Q: What does DFT (r2SCAN) give for CoNaF₃ [Pnma, No. 62]?
A: The magnetic moment per atom is 0.00 μB/atom.

Task: estimate the DFT (PBEsol) result for RuFe2Pd [P4/mmm] (remark: not the ground state).
Answer: magnetic moment per atom 1.83 μB/atom

Task: estimate the DFT-LDA result for TiNb₃O₈ [C2/m, No. 12] (remark: doubtful).
Answer: magnetic moment per atom 0.00 μB/atom

Task: estimate the DFT (PBE) result for Ni₂Co₂FeAl₃ [I4mm, No. 107].
Answer: magnetic moment per atom 0.62 μB/atom

Q: What does PBE+U give for Mn2CoMoO6 [R3]?
A: The magnetic moment per atom is 1.30 μB/atom.

Experiment gives unstrained SnMnCu2S4 (I-42m) a saturation moment per atom of 0.5875 μB (in a saturating field, 1.4 K, vibrating-sample magnetometry).
Task: estimate the DFT (PBE) result for stannite SnMnCu₂S₄ (-1.5% biaxial strain parallel to (100)).
Answer: magnetic moment per atom 0.61 μB/atom

Q: What does DFT (PBE) give for NiPtFe₃ [P4mm, No. 99]?
A: The magnetic moment per atom is 1.79 μB/atom.

Task: estimate the PBEsol+U result for Ti₂NiMgO₆ [R3, No. 146] (+2% biaxial strain parallel to (0001)).
Answer: magnetic moment per atom 0.20 μB/atom

Q: What does RPBE give for MnFePt2Ni4 [C2/m] (+2.25% uniaxial strain along [001], other dimensions held)?
A: The magnetic moment per atom is 1.23 μB/atom.

Task: estimate the DFT (PBEsol) result for NiO [R-3m] (+1.8% shear strain between [1-100] and [0001]).
Answer: magnetic moment per atom 0.00 μB/atom

Task: estimate the RPBE result for trirutile Ta₂CoO₆ (+1.5% uniaxial strain parallel to [100]).
Answer: magnetic moment per atom 0.33 μB/atom

Task: estimate the PBE+U result for TlCu₂Se₂O₁₀ [C2/m, No. 12].
Answer: magnetic moment per atom 0.07 μB/atom

Task: estimate the vdW-DF-C09 result for SnMnS₃ [R3m, No. 160].
Answer: magnetic moment per atom 0.55 μB/atom

Q: What does DFT (PBE) give for CuRhCo₆Ta₄ [Cm, No. 8]?
A: The magnetic moment per atom is 0.19 μB/atom.

Task: estimate the DFT (r2SCAN) result for TiTe2 [Pa-3].
Answer: magnetic moment per atom 0.66 μB/atom

Task: estimate the DFT (r2SCAN) result for ThFe2 [Fd-3m] (spins alternating (001) planes).
Answer: magnetic moment per atom 0.00 μB/atom